AlTiC₂ in No. 123 by RPA@r2SCAN -> E_f -0.14 eV/atom
CuLaSc₂ in No. 99 by PET-OMat-S (machine-learned potential) -> bulk modulus B_0 52 GPa
Ge₃Si₂ in No. 166, ε_biax = +3% in the (0001) plane by DFT-HSE06 -> V/N 22.8 Å^3/atom
PdZrHfMg in No. 99 by DFT-r2SCAN -> intrinsic resistivity at 300 K 18.1 μΩ cm
NbRb₃SeTe₃ in No. 160, ε_biax = +1.2% in the (0001) plane by DFT-r2SCAN -> minimum optical phonon frequency ω_min at the Γ point (imaginary modes negative) 33.39 cm^-1, average high-frequency dielectric constant 4.386, n_∞ (orientational average) 2.094
VBiO₄ in No. 12 by SevenNet-l3i5 (machine-learned potential) (remark: without LO-TO splitting) -> highest phonon wavenumber at q = 0 (without LO–TO splitting) 877 cm^-1 [experimental value: VBiO4 (monoclinic scheelite (clinobisvanite), C2/c): highest zone-centre phonon = 826 cm⁻¹ (powder, Raman spectroscopy)]
LiMgPdSn-type CoFeMnSi by DFT-PBEsol -> density 7.751 g/cm³, nearest-neighbor distance averaged over all atoms 2.396 Å, length of lattice vector a 5.534 Å, mean distance d_avg of the 8 nearest atoms from the Mn site 2.396 Å [experimental value: a = 5.66 Å (powder XRD)]
TaNiCo in P63/mmc by MACE-MPA-0 (machine-learned potential) -> C44 50.73 GPa, Poisson's ratio ν_H in the Hill approximation 0.375, longitudinal acoustic velocity (polycrystalline average) 5.240 km s⁻¹, v_t (polycrystal) 2.344 km s⁻¹, elastic-constant Debye temperature T_D 334.4 K
L12 Mn₃Ge in No. 221 by DFT-r2SCAN -> largest local spin magnetic moment μ_spin 3.244 μB [experimental value: ordered moment = 0.87 μB (powder, for Mn, saturation magnetisation per Mn)]
BaSiTeO₆ in No. 188 by vdW-DF2 -> minimum optical phonon frequency ω_min at the Γ point (imaginary modes negative) 57.81 cm^-1
RhPt in No. 123 by OFR2 -> density of states within about 0.2 eV of the Fermi energy 1.743 states/eV per atom
AgTlTe in P4/nmm by PET-OMat-S (machine-learned potential) (remark: without LO-TO splitting) -> highest phonon wavenumber at q = 0 (without LO–TO splitting) 103 cm^-1